Computed values

With DFT-r2SCAN, we obtain for WTi4C5 [P-6m2] a volume of 10.7 Å³ per atom. With PET-OMat-S (machine-learned potential), we obtain for Zr4Ga3Si5 [Cm] a lowest zone-centre optic mode frequency (negative when imaginary) of 102.2 1/cm. In experiments on MnNi3 (Pm-3m), the volume is 11.60 Å³/atom (diffraction). Calculations on Cu3Au-type MnNi3 with PET-OMat-S (machine-learned potential) yield a volume of 11.2 Å³ per atom. With WC, we obtain for BaAg3Ge [I4mm] a volume of 23.3 Å³ per atom.